Within rev-vdW-DF2, W4SeTe7 (Cm) is found to have an E_f of -0.02 eV atom⁻¹.

LaO12Si2Y4 (C2/m, #12) was studied in hybrid DFT (HSE06), where its E_f equals -3.27 eV atom⁻¹.

Within DFT (r2SCAN), CaMoO4 (calcium molybdate) (P21/c, #14) is found to have an E_f of -2.57 eV atom⁻¹. As measured, CaMoO4 (tetragonal, I41/a) has a formation enthalpy of -1546 kJ/mol (298 K).

Within AM05, InScSe2 (R3m, #160) (remark: doubtful: it includes the strain energy of another functional's geometry) is found to have an E_f of -1.14 eV atom⁻¹.

Within hybrid DFT (HSE06), BaPt3 (R-3m, #166) is found to have an E_f of -0.73 eV atom⁻¹.

B5N2As3 (R3m) was studied in hybrid DFT (HSE06), where its E_f equals 0.15 eV atom⁻¹.

L12 Pd3V was studied in SevenNet-0 (machine-learned potential) (remark: not the ground state), where its E_f equals -0.24 eV atom⁻¹.

Ga2Ir (Fm-3m, #225) was studied in DFT (LDA), where its E_f equals -0.37 eV atom⁻¹.

Within PET-OMat-S (machine-learned potential), Au3Cr (Pm-3m, #221) (remark: not the ground state) is found to have an E_f of 0.04 eV atom⁻¹.

Cd4SnS3Se2 (Imm2) was studied in hybrid DFT (HSE06), where its E_f equals -0.57 eV atom⁻¹.

Ge2Si4Ta2Ti (C222, #21) was studied in r²SCAN+SOC, where its E_f equals -0.41 eV atom⁻¹.

AgScYZn (F-43m, #216) was studied in DFT (LDA), where its E_f equals -0.34 eV atom⁻¹.

Within PET-OMat-S (machine-learned potential), Cd2Mg3Se6Zn (P-4m2, #115) is found to have an E_f of -0.94 eV atom⁻¹.

Pd5ScSi (P4/mmm, #123) was studied in DFT (r2SCAN), where its E_f equals -0.85 eV atom⁻¹.

Within hybrid DFT (HSE06), BaNaO6WY (F-43m, #216) is found to have an E_f of -2.79 eV atom⁻¹.

AlGaP2Se2Te6 (P1, #1) was studied in PBEsol+D3(BJ)+SOC (remark: doubtful: it includes the strain energy of another functional's geometry), where its E_f equals 0.04 eV atom⁻¹.

Within DFT (PBEsol), Cu2GeMgSe4 (I-4, #82) is found to have an E_f of -0.46 eV atom⁻¹.

wurtz-kesterite copper zinc silicon sulfide was studied in r²SCAN+rVV10, where its E_f equals -0.74 eV atom⁻¹.

Within PET-MAD-S 1.6 (machine-learned potential), Na2S3SeSiSr (Cm, #8) is found to have an E_f of -1.49 eV atom⁻¹.

kesterite-type copper zinc germanium selenide was studied in DFT (LDA), where its E_f equals -0.34 eV atom⁻¹.

Within SCAN+rVV10, ordered Cd0.5Zn0.5Se (I-42d, #122) is found to have an E_f of -0.71 eV atom⁻¹.

Ag2AuHf (I4/mmm, #139) was studied in WC, where its E_f equals -0.17 eV atom⁻¹.

A15 GaMo3 was studied in TM, where its E_f equals -0.23 eV atom⁻¹. Measurements on it find a formation enthalpy of -0.172 eV/atom (powder, high-temperature direct synthesis calorimetry).

Within DFT (r2SCAN), GeLiPSe (R3m, #160) is found to have an E_f of -0.53 eV atom⁻¹.